## Rb2CrO4 [P-3m1]
r2SCAN+U results
V/N: 19 Å3/atom
lab value: Rb2CrO4 (Pnma): volume = 18.45 Å³/atom (293 K, diffraction)